Computed values

| Compound | Space group | Case | experiment | Method | Remark | Result |
|---|---|---|---|---|---|---|
| Sc<sub>2</sub>RuZn<sub>4</sub> | P4/nmm, #129 | (1 0 0) slab, thickness t = 13.4 Å | - | r2SCAN+SOC | doubtful: it includes the strain energy of another functional's geometry | surface energy 1.58 J/m² |
| Sr<sub>3</sub>Sn<sub>2</sub>O<sub>7</sub> | Cmcm, #63 | - | a = 20.688, b = 5.736, c = 5.71 Å (diffraction, on the paper's own axes) | r²SCAN | - | lattice constant a 20.59 Å; lattice constant b 5.808 Å; lattice constant c 5.731 Å |
| MgCd<sub>2</sub>Hg<sub>2</sub>Te<sub>5</sub> | Imm2, #44 | (1 0 0) slab, thickness t = 9.2 Å | - | LDA | doubtful: it includes the strain energy of another functional's geometry | surface energy 0.32 J/m² |
| A15 Ti<sub>3</sub>Ir | - | Re<sub>Ir</sub>, substituted fraction x = 1/8 | - | optB88-vdW | - | density of states within about 0.4 eV of the Fermi level 1.405 states/eV per atom |
| Sr<sub>2</sub>GeO<sub>4</sub> | P2<sub>1</sub>/m, #11 | (1 0 0) slab, thickness t = 10.8 Å | - | SevenNet-l3i5 (machine-learned potential) | - | surface energy 0.59 J/m² |
| Ti<sub>8</sub>Si | I4/mmm, #139 | (1 0 0) slab, thickness t = 8.6 Å | - | N12 | - | work function 3.28 eV |
| SrLa2Rh9 | R-3m | neutral La vacancy, 36-atom cell | - | HSE06 | - | density of states within about 0.4 eV of the Fermi level 0.711 states/eV per atom |
| Ti<sub>3</sub>C<sub>2</sub>Si MAX phase | - | Na<sub>Si</sub>, substituted fraction x = 1/8 | - | r2SCAN+D3(BJ) | - | substitution energy 2.94 eV |
| AuCu<sub>7</sub>Sn<sub>8</sub> | P2/m, #10 | v<sub>Cu</sub><sup>0</sup> (site 2 of 5), supercell of 32 atoms | - | PBEsol | - | density of states within about 0.4 eV of the Fermi level 0.341 states/eV per atom |
| Co<sub>7</sub>Ag<sub>5</sub>Cu<sub>2</sub> | P3m1, #156 | - | - | PBEsol | - | energy of formation 0.26 eV per atom |
| Ba2SO5 | C2 | - | - | HSE06 | - | volume 18.3 Å³ per atom |
| TiMo<sub>3</sub>S<sub>5</sub>Se<sub>3</sub> | Cm, #8 | - | - | HSE06 | - | density of states within about 0.4 eV of the Fermi level 0.179 states/eV per atom |
| ScRuPtSn | I-4m2, #119 | Pt<sub>Sn</sub><sup>0</sup>, 32-atom supercell, referenced to the pure elements | - | r²SCAN | - | defect formation energy 0.70 eV |
| La<sub>2</sub>Pt<sub>4</sub>Al<sub>3</sub>Si | P-4m2, #115 | La<sub>Al</sub><sup>0</sup> (5-fold site), supercell of 30 atoms | - | r²SCAN | - | mean outward shift of the defect site's first shell of neighbours 0.248 Å; largest shift of a host atom 0.321 Å |
| BaRuZnP | P4/nmm | - | - | BEEF-vdW | - | density of states within about 0.2 eV of the Fermi level 0.459 states/eV per atom |
| NaBaIrH<sub>6</sub> | F-43m, #216 | - | - | LDA | - | theoretical widest gap near the Fermi level 3.045 eV; theoretical gap between filled and empty levels 3.045 eV |
| Co<sub>3</sub>Ag<sub>2</sub>Cu<sub>2</sub> | I4mm, #107 | (1 0 0) slab, thickness t = 6.6 Å | - | BLYP | doubtful: it includes the strain energy of another functional's geometry | surface energy 1.11 J/m² |
| MgMoF<sub>6</sub> | R-3, #148 | v<sub>Mg</sub><sup>0</sup>, supercell of 32 atoms | - | PBEsol | doubtful | density of states within about 0.4 eV of the Fermi level 0.427 states/eV per atom; spin polarisation near the Fermi level 94.99 %; net spin moment of the cell 6 μB; largest spin moment on one atom 1.280 μB |
| GaBNP | C2/m, #12 | 2D sheet, 3-layer | - | r2SCAN+D3(BJ)-ATM | - | ionization potential 5.54 eV |
| Ta<sub>2</sub>WSe<sub>4</sub>Te<sub>2</sub> | P3m1, #156 | B<sub>i</sub><sup>0</sup>, supercell of 36 atoms | - | rVV10 | doubtful: the cells may differ in a second way, such as a distortion that only some of them made, so their differences needn't come from the stated change | density of states within about 0.4 eV of the Fermi level 0.502 states/eV per atom |
| Zr<sub>2</sub>N<sub>2</sub>AtI | C2/c, #15 | - | - | DD-r2SCANH | - | theoretical band gap 2.23 eV |
| RuCu4Al5 | Cm | neutral Cu-on-Al antisite (next to 5 Cu and 1 Ru), 30-atom cell | - | r²SCAN | - | mean outward shift of the defect site's first shell of neighbours 0.008 Å; largest shift of a host atom 0.127 Å |
| K2ZnTe2 | C2/c | neutral K vacancy, 30-atom cell | undoped K2ZnTe2 (Ibam): band gap = 3.0 eV (powder, optical) | HSE06 | - | theoretical widest gap near the Fermi level 2.885 eV; theoretical gap between filled and empty levels 0.000 eV |
| Rh5Al | P4/mmm | (110) surface, 7.7 Å film | - | HSE06 | - | density of states within about 0.2 eV of the Fermi level 0.977 states/eV per atom |